compound	space group	system	functional	remark	result	observed
Heusler Co$_{2}$FeSn	-	-	SCAN	-	density of states within about 0.2 eV of the Fermi level 0.152 states/eV per atom; mean Fermi velocity 10.65 10⁵ m/s; spin polarisation near the Fermi level 92.25 %; largest spin moment on one atom 3.148 μB	-
CaBi$_{2}$O$_{4}$	C2/m	-	HSE06+D3(BJ)	-	formation energy -1.74 eV per atom	-
MgMnPt$_{2}$	Pmmm	uniaxially strained by +1.5% along [110]	OFR2	-	density of states within about 0.4 eV of the Fermi level 0.328 states/eV per atom; largest spin moment on one atom 3.977 μB	-
Hg$_{4}$Cu	I4/mmm	-	GGA-PBEsol	-	density of states within about 0.2 eV of the Fermi level 0.355 states/eV per atom	-
TaRuCoAl	P4mm	-	MS-B86bl	-	density of states within about 0.2 eV of the Fermi level 0.551 states/eV per atom; mean Fermi velocity 3.110 10⁵ m/s	-
Ba$_{2}$V$_{2}$Se$_{2}$OF$_{2}$	I4/mmm	+1.5% [100] uniaxial strain, lateral dimensions fixed	GGA-PBEsol	not the ground state	computed band gap 0.00 eV	-
Mg$_{2}$Pd$_{2}$Al	Immm	-	GGA-PBEsol	-	density of states within about 0.2 eV of the Fermi level 0.373 states/eV per atom	-
InGa	P4/mmm	-	RPA@r2SCAN	-	formation energy 0.09 eV per atom	-
Mo4N3	I4/mmm	-	GGA-PBEsol	-	formation energy -0.35 eV per atom	-
LuAlNb$_{2}$O$_{8}$	Cm	-	MACE-MPA-0 (machine-learned potential)	-	lowest optical phonon at the zone centre (negative if imaginary) 87.75 cm⁻¹	-
α-Si$_{3}$N$_{4}$	-	under +4.5% shear between [0001] and [11$\bar{2}$0]	GFN1-xTB (tight binding)	-	energy relative to the unstrained cell 5.933 meV/atom; shear stress 3.699 GPa	-
CdSnAsSb	R3m	+4.5% [0001] uniaxial strain, lateral dimensions fixed	r²SCAN	-	density of states within about 0.2 eV of the Fermi level 0.045 states/eV per atom; energy relative to the unstrained cell 12.92 meV/atom; uniaxial stress, positive in tension 2.633 GPa	-
Cs3YNb2O8	P-3m1	-	r2SCAN+D3(BJ)	doubtful	hole mass (harmonic mean over directions) 3.331 m_e	-
Mg$_{3}$Zn$_{5}$S$_{5}$Se$_{3}$	P3m1	-	PET-OMat-S+D3(BJ) (machine-learned potential)	-	formation energy -1.02 eV per atom	-
Cd$_{4}$ZnSTe$_{4}$	R3m	-0.5% equibiaxial strain in (11$\bar{2}$0)	HSE	without LO-TO splitting	highest zone-center phonon frequency 273 cm⁻¹	-
ScOBr	P4/nmm	-	GGA-PBEsol	-	lowest optical phonon at the zone centre (negative if imaginary) 44.64 cm⁻¹; mean electronic relative permittivity 4.681; long-wavelength refractive index (mean over directions) 2.163; birefringence (extraordinary less ordinary index) -0.319	-
ZrMo$_{2}$C$_{2}$	Immm	-	r²SCAN	-	volume 13.4 Å³ per atom	-
In2AlN2As	P3m1	-	MS-PBEl	doubtful: it includes the strain energy of another functional's geometry	formation energy -0.06 eV per atom	-
ZrSn$_{2}$CuN	P4/mmm	-	GGA-PBEsol	-	volume 18.3 Å³ per atom	-
Ni$_{2}$Co$_{3}$	R$\bar{3}$m	-	TM	doubtful: it includes the strain energy of another functional's geometry	formation energy 0.00 eV per atom	-
YNi3ZnAl	P2/m	-	GGA-PBEsol	-	resistivity at 300 K 13.7 μΩ cm	-
FeB-type TiSi	-	-	GGA-PBEsol	-	bulk modulus 156 GPa	-
Be4TeO3	P-43m	-	HSE	-	computed band gap 0.64 eV	-
Au$_{2}$Hg$_{2}$Sc$_{2}$TeS$_{5}$	P1	-	r2SCAN+SOC	-	computed band gap 1.62 eV	-
In$_{6}$P$_{3}$SbAs$_{2}$	Cm	-	r2SCAN+D3(BJ)-ATM	-	volume 27.8 Å³ per atom	-
BiSbAlS$_{4}$Cl	Cm	-	LDA	-	volume 20.7 Å³ per atom	-
VNi2Zn	P4/mmm	-	r²SCAN	-	density of states within about 0.2 eV of the Fermi level 0.602 states/eV per atom; mean Fermi velocity 3.989 10⁵ m/s	-
Pb$_{6}$S$_{5}$Se	C2/m	-	PET-MAD-S 1.6 (machine-learned potential)	-	lowest optical phonon at the zone centre (negative if imaginary) 26.78 cm⁻¹	-
VTaP2	Imm2	-	GGA-PBEsol	-	transverse speed of sound in a polycrystal 3.751 km/s; elastic Debye temperature 512.0 K	-
CsK$_{2}$Ag$_{2}$H$_{5}$	C2/m	-	HSE	-	formation energy 0.11 eV per atom	-
zinc-blende AlSb	-	+2% [110] uniaxial strain, lateral dimensions fixed	r²SCAN	without LO-TO splitting	highest zone-center phonon frequency 311 cm⁻¹	unstrained AlSb (F-43m): highest zone-centre phonon 319 cm⁻¹ (infrared reststrahlen reflectivity)
MoZnAl$_{2}$	I$\bar{4}$m2	-	r²SCAN	doubtful: the average over energy may be far from the value at the Fermi level itself, and can even change the other way	density of states within about 0.2 eV of the Fermi level 0.117 states/eV per atom	-